Benchmark for EuIr2Si2 (I4/mmm)

Volume. Calculations give 17.25 Å³/atom with DFT-PBE, 18.25 Å³/atom with BLYP, 16.67 Å³/atom with DFT-PBEsol, 17.25 Å³/atom with PBE0, 17.6 Å³/atom with rVV10, 16.97 Å³/atom with vdW-DF3-opt2, 17.22 Å³/atom with DFT-HSE06, 17.09 Å³/atom with DFT-r2SCAN, 17.02 Å³/atom with optB86b-vdW, 17.6 Å³/atom with RPBE, 17.24 Å³/atom with r²SCAN0, 18.73 Å³/atom with vdW-DF2, 17.4 Å³/atom with BEEF-vdW and 16.32 Å³/atom with DFT (LDA). Measurements give 16.78 Å³/atom (diffraction).

Lattice constant a. Calculations give 4.102 Å with rev-vdW-DF2, 4.101 Å with optB86b-vdW, 4.068 Å with DFT-PBEsol, 4.115 Å with DFT-PBE, 4.091 Å with r²SCAN+D4, 4.089 Å with r²SCAN+rVV10, 4.14 Å with RPBE, 4.042 Å with DFT (LDA), 4.094 Å with DFT-HSE06, 4.1 Å with DFT-r2SCAN, 4.152 Å with rVV10, 4.234 Å with vdW-DF2, 4.096 Å with PBE0 and 4.099 Å with r²SCANh. Experiment gives 4.066 Å (10 K, synchrotron powder diffraction) and 4.084 Å (300 K, synchrotron powder diffraction).

Debye temperature. Calculations give 390 K with DFT (LDA), 382 K with DFT-HSE06, 382 K with vdW-DF-cx, 391 K with r²SCAN+rVV10, 388 K with PBE+D3, 394 K with r²SCAN+D3, 371 K with DFT-PBE, 391 K with r²SCAN+D4, 376 K with vdW-DF3-opt2, 385 K with DFT-PBEsol, 363 K with RPBE, 387 K with AM05, 385 K with PBE0 and 385 K with DFT-r2SCAN. In the lab it is 270 K (single crystal, calorimetric, low-temperature specific heat).

Plasma energy. Calculations give 3.19 eV with DFT-r2SCAN. Measurements give 3 eV (single crystal, infrared reflectivity).

Band gap. Calculations give 0.00 eV with DFT-PBE, 0.00 eV with MGGAC, 0.00 eV with PBEsol+U, 0.00 eV with DFT-HSE06, 0.00 eV with DFT-PBEsol, 0.00 eV with PBEsol+SOC and 0.00 eV with DFT-r2SCAN. Measurements give 0 eV (a metal, no gap).

Lattice constant c. Calculations give 10.25 Å with revPBE, 10.28 Å with PBE0, 10.19 Å with DFT-PBE, 10.02 Å with HSE06+D3, 10.08 Å with r²SCAN+D3, 10.28 Å with DFT-HSE06, 10.07 Å with DFT-PBEsol, 10.2 Å with BEEF-vdW, 10.07 Å with vdW-DF-cx, 9.991 Å with DFT (LDA), 10.16 Å with DFT-r2SCAN, 10.12 Å with rev-vdW-DF2, 10.11 Å with vdW-DF3-opt2 and 10.2 Å with r²SCANh. Experiment gives 10.111 Å (300 K, synchrotron powder diffraction).